Calculations on KSrCO3F in P-6m2 ([0001] axis strained uniaxially by -0.75%) with r2SCAN yield an ε(0) of 13.
With PBE, we obtain for KNaLi2Se2 in P4mm an ε(0) of 12.
With PBEsol, we obtain for rutile GeO2 an ε(0) of 14. Experimentally, GeO2 (P42/mnm) has a static permittivity of 14.5 (single crystal, in the basal plane, infrared reflectance).
With PBEsol, we obtain for ordered Sn0.5Si0.5O2 in Cmmm (under biaxial strain of -0.75% in the (010) plane) an ε(0) of 13.